Simulation summary

Calculations on β-HgS (F-43m) with GGA-PBE yield a Voigt–Reuss–Hill shear modulus of 15.35 GPa, a Young's modulus (Voigt–Reuss–Hill average) of 41.81 GPa, a second-order elastic constant C11 of 61.23 GPa, a second-order elastic constant C12 of 45.31 GPa, a second-order elastic constant C44 of 23.78 GPa and a polycrystalline Poisson's ratio ν (Hill average) of 0.362. Experiment gives it a C11 of 81.3 GPa (cubic), a C12 of 62.2 GPa (cubic) and a C44 of 26.4 GPa (β, 300 K).
With GGA-PBE, we obtain for ScCu₄In₃O₈ (#12) (biaxially strained by -1.6% in the (001) plane) a longest Sc bond length in the first coordination shell of 2.147 angstrom and an ε⊥ (normal to the (001) plane) of 1.749 %.
Calculations on alpha-MoSi2 (I4/mmm) with GGA-PBEsol yield a cell parameter a of 3.189 angstrom, a c lattice constant of 7.818 angstrom, a density of 6.356 g/cm³, a mean NN distance of 2.586 angstrom, a shortest Mo nearest-neighbour distance of 2.598 angstrom and a longest Mo bond length in the first coordination shell of 2.619 angstrom. Measurements on it find a = 3.203, c = 7.855 Å (MoSi2 type) and a density of 6.24 g/cm³ (tetragonal, theoretical density).
Calculations on HfAgGa₂ (#123) (biaxially strained by -1.5% in the (001) plane) with GGA-PBE yield a cell volume per atom of 17.3 Å^3/atom.
With GGA-PBE, we obtain for rhombohedral perovskite cesium germanium bromide (biaxially strained by +2% in the (0001) plane) (remark: without LO-TO splitting) a highest-frequency Γ mode without LO–TO splitting of 174 1/cm. In the lab, unstrained CsGeBr3 (R3m) shows a highest zone-centre phonon of 160 cm⁻¹ (powder, unpolarised Raman).
With r²SCAN, we obtain for ZrNbN2 (P4/mmm) (+3.6% biaxial strain in the (001) plane, other dimensions held) a minimum optical phonon frequency ω_min at the Γ point (imaginary modes negative) of 123.1 1/cm.
With LDA, we obtain for Ir₂Au₂Ga₃Sn₃ (#6) a calculated Eg of 0.00 eV.
Calculations on NaAu₂ (#227) (biaxially strained by -1% in the (001) plane) with GGA-PBE (remark: without LO-TO splitting) yield a highest-frequency Γ mode without LO–TO splitting of 194 1/cm.
With PET-OMat-S (machine-learned potential), we obtain for PtPd3Ge4 (Pm) (remark: without LO-TO splitting) a highest-frequency Γ mode without LO–TO splitting of 229 1/cm.
With MACE-MPA-0 (machine-learned potential), we obtain for FePI (#31) (uniaxial [010] strain of +2%, laterally clamped) (remark: doubtful: it relaxed to a cell whose proportions differ from the given one's by over 8%; without LO-TO splitting) a highest-frequency Γ mode without LO–TO splitting of 252 1/cm.
Calculations on L10 CoNi (#123) with PET-OMat-S (machine-learned potential) yield a Voigt–Reuss–Hill shear modulus of 94.28 GPa, a Young's modulus (Voigt–Reuss–Hill average) of 243.2 GPa, a second-order elastic constant C11 of 367.1 GPa, a second-order elastic constant C12 of 75.80 GPa, a second-order elastic constant C13 of 143.9 GPa and a second-order elastic constant C33 of 276.8 GPa. Experimentally, CoNi (fcc, Fm-3m) has a shear modulus of 69.6 GPa and a Young's modulus of 183.4 GPa (tensile test).
With r²SCAN+D3(BJ), we obtain for ordered Sn₀.₅Si₀.₅O₂ (#65) (biaxially strained by +1.6% in the (001) plane) a calculated Eg of 2.80 eV.
Calculations on hexagonal gadolinium oxide (uniaxial [0001] strain of +2.4%, laterally clamped) with GGA-PBE yield a net magnetization of 2.80 μ_B/atom.
With optB88-vdW, we obtain for HgSiNBi (#156) a cell volume per atom of 24.1 Å^3/atom.
With r²SCAN, we obtain for TiN (titanium nitride) (12 GPa) a cell volume per atom of 9.2 Å^3/atom. Measurements on TiN (Fm-3m) at ambient pressure find a volume of 9.49 Å³/atom (diffraction).
Calculations on an atomically thin sheet of MoSeTe with r²SCAN (remark: doubtful: the gap is so narrow that the bands may be crossed or inverted) yield a calculated minimum vertical band gap of 0.199 eV.
With r²SCAN+rVV10, we obtain for MoReTe₄ (#8) (remark: doubtful: it includes the strain energy of another functional's geometry) a formation energy from the elements of -0.07 eV/atom.
Calculations on ReO3-type tungsten trioxide (biaxially strained by +1.5% in the (110) plane) with GGA-PBEsol (remark: doubtful) yield an electron band mass of 0.23 m_e. As measured, unstrained WO3 (P21/c) has an electron mass of 0.9 m_e (298 K, approximate value).
Calculations on Cd₃CSe (#47) with GGA-PBE yield a density of 6.461 g/cm³, a mean NN distance of 2.407 angstrom, a cell parameter a of 3.894 angstrom, a b lattice parameter of 4.289 angstrom, a c lattice constant of 6.589 angstrom and a mean Se-site bond distance (CN = 4) of 2.762 angstrom.
Calculations on PtTe (P42/mmc) with GGA-PBEsol yield an electronic density of states near the Fermi level (within about 0.2 eV) of 0.117 states/eV per atom.
With r²SCAN, we obtain for ordered Co₂Hf₀.₅Zr₀.₅Si₂ (#65) an electronic density of states near the Fermi level (within about 0.2 eV) of 0.424 states/eV per atom.
Calculations on Ti2GaAl (Pmm2) (+3% uniaxial strain along [100]) with LDA yield an electronic density of states near the Fermi level (within about 0.4 eV) of 0.791 states/eV per atom, a strain energy Es of 6.770 meV atom⁻¹ and a uniaxial normal stress (compression negative) of 4.690 GPa.
With GGA-PBEsol, we obtain for ordered YSc₀.₅In₀.₅N₂ (#8) (biaxially strained by -2% in the (001) plane) a cell parameter a of 10.80 angstrom, a b lattice parameter of 3.277 angstrom, a c lattice constant of 5.857 angstrom, a density of 6.375 g/cm³, a mean NN distance of 2.264 angstrom and a shortest In nearest-neighbour distance of 2.278 angstrom.
With GFN1-xTB (tight binding), we obtain for 4H-silicon carbide (biaxially strained by +1% in the (101̄0) plane) a calculated Eg of 2.32 eV. Experimentally, unstrained SiC (4H, P63mc) has a band gap of 3.2 eV (298 K).
Calculations on rutile tin dioxide (#136) ((001) in-plane biaxial strain of +3%, no out-of-plane cell relaxation) with HSE06@PBE yield a calculated Eg of 2.19 eV. As measured, unstrained SnO2 (rutile, P42/mnm) has a band gap of 3.6 eV (single crystal).
With HSE06@PBE, we obtain for an atomically thin sheet of W₂MoS₃Se₃ (uniaxial strain εyy = +2.4%, y in-plane and ⊥ shortest lattice vector) a calculated Eg of 2.22 eV.
Calculations on YAl₃O₆ (#146) with r²SCAN+D3(BJ) (remark: doubtful) yield a mh* (harmonic average over directions) of 1.098 m_e.
With r²SCAN, we obtain for InAlO3 (P63/mmc) a mh* (harmonic average over directions) of 1.484 m_e.
Calculations on an atomically thin sheet of VNbS₄ (in-plane strain: +4%, biaxial) with LDA yield an electronic density of states near the Fermi level (within about 0.2 eV) of 0.869 states/eV per atom, a spin polarization ratio near the Fermi energy of -21.76 %, a highest spin moment of any atom of 0.458 Bohr magnetons, a strain energy Es of 40.30 meV atom⁻¹ and an average in-plane stress (tensile positive) of 5.095 N/m.
Calculations on IrPd₂NiSi₄ (#6) with MACE-MPA-0 (machine-learned potential) yield a minimum optical phonon frequency ω_min at the Γ point (imaginary modes negative) of 83.05 1/cm.
With PET-OMAD-S (machine-learned potential), we obtain for GaAlNP (#160) (remark: doubtful: it includes the strain energy of another functional's geometry) a formation energy from the elements of -0.42 eV/atom.
Calculations on ordered Al₂BiAs₀.₅Sb₀.₅ (#111) with GW (G0W0 from PBEsol) yield a calculated Eg of 0.85 eV.